Task: estimate the DD-RSH-CAM with spin-orbit coupling result for Zr3SnO8 (P-1).
Answer: computed band-gap energy 6.0 eV

Q: What does DFT-r2SCAN give for Pb1 S3 (P2_1/m)?
A: The computed band-gap energy is 0.6 eV.

Q: What does DFT-HSE06 give for Ag1 Ga1 Se4 Zn2 (I-42m)?
A: The computed band-gap energy is 1.8 eV.

Q: What does DD-r²SCANH with spin-orbit coupling give for NaTa3O8 (P21/m)?
A: The computed band-gap energy is 7.0 eV.

Task: estimate the DFT-HSE06 result for Ga1 Nd2 Te1 (Cmcm) (remark: 4f levels left out).
Answer: computed band-gap energy 0.0 eV

Task: estimate the DFT-r2SCAN result for Cu2 Ni15 Y2 (R-3m).
Answer: computed band-gap energy 0.0 eV

Task: estimate the DD-RSH-CAM result for trithiazyl trifluoride (R-3).
Answer: computed band-gap energy 8.2 eV

Task: estimate the DD-r²SCANH with spin-orbit coupling result for Bi2 O6 Te1 (Cmce).
Answer: computed band-gap energy 3.4 eV

Task: estimate the DFT-r2SCAN result for Ag1 Al2 (Fm-3m).
Answer: computed band-gap energy 0.0 eV

Task: estimate the r²SCAN+rVV10 result for B1 Ru1 Zn1 (Fddd).
Answer: computed band-gap energy 0.0 eV

Task: estimate the DFT-HSE06 result for lithium nickel vanadate (P4_322).
Answer: computed band-gap energy 4.2 eV

Q: What does QSGW give for spinel zinc gallate (Fd-3m)?
A: The computed band-gap energy is 6.5 eV.

Q: What does r²SCAN+D4 give for SiS (Pnma)?
A: The computed band-gap energy is 0.0 eV.

Task: estimate the DFT-r2SCAN result for HfGeAs (P4/nmm).
Answer: computed band-gap energy 0.0 eV

Q: What does DFT-r2SCAN give for ScPt8 (I4/mmm)?
A: The computed band-gap energy is 0.0 eV.

Task: estimate the DFT-HSE06 result for Ba4Sb2O9 (P63/m).
Answer: computed band-gap energy 4.9 eV

Q: What does DFT-HSE06 give for Al1 In7 Sb8 (F-43m)?
A: The computed band-gap energy is 0.6 eV.

Task: estimate the r²SCANh result for Mg2 Se4 Sn1 (Pnma).
Answer: computed band-gap energy 2.5 eV

Q: What does DFT-HSE06 give for TiSn2O4 (P42/mbc)?
A: The computed band-gap energy is 1.9 eV.
In experiments on it, the band gap is 1.5 eV (powder, surface photovoltage spectroscopy).

Task: estimate the DFT-HSE06 result for Ba1 Cl6 Cs4 (R-3c).
Answer: computed band-gap energy 6.4 eV

Task: estimate the DFT-HSE06 result for Ba3 In2 O6 (I4/mmm).
Answer: computed band-gap energy 2.1 eV
Measurements on it find a band gap of 2.8 eV (tetragonal, powder).

Q: What does DFT-HSE06 give for Ga1 Ge1 Tc1 (I4/mmm)?
A: The computed band-gap energy is 0.0 eV.

Q: What does DFT-HSE06 give for Ca1 Cl6 Cs4 (R-3c)?
A: The computed band-gap energy is 6.4 eV.

Task: estimate the DFT-r2SCAN result for Cu16 Ga15 Ru1 S8 Se24 (P1).
Answer: computed band-gap energy 0.5 eV